Simulation summary

rVV10 predicts that monoclinic MgIn2Cl4 (magnesium indium chloride) (C2/m, monoclinic) (remark: without LO-TO splitting) has a top zone-centre optical mode of 281 cm⁻¹.

r²SCAN+SOC gives tetragonal Cu2AgZn intermetallic (P4mm, tetragonal) a mean atomic volume of 13.5 Å³ per atom.

HSE06 hybrid DFT gives Mo2SiGe (Amm2) (remark: doubtful) a Fermi velocity averaged over the Fermi surface of 3.684 10⁵ m/s.

DFT (PBEsol) predicts that orthorhombic C1 N1 Ru1 Ti3 (Amm2, orthorhombic) (constrained to the HfTi3CN lattice) has an average DOS within approximately ±0.2 eV of the Fermi level of 0.716 states/eV per atom.

TPSSh predicts that rhombohedral Ag2HfWO6 (silver hafnium tungsten oxide) (R-3, rhombohedral) (constrained to the Na2HfWO6 lattice) has a theoretical band gap of 2.36 eV.

PET-MAD-S 1.6+D3(BJ) (machine-learned potential) predicts that YTaO4 (I41/amd) has a mean atomic volume of 14.5 Å³ per atom. Experiment gives YTaO4 (P2/c) a volume of 12.21 Å³/atom (diffraction).

optB88-vdW predicts that tetragonal Ba3Hf2S7 (barium hafnium sulfide) (I4/mmm, tetragonal) has a theoretical band gap of 0.79 eV.

DFT (PBEsol) predicts that InGaPSb (Pmm2) (+3% biaxial strain in the (100) plane) has a mean atomic volume of 27.9 Å³ per atom.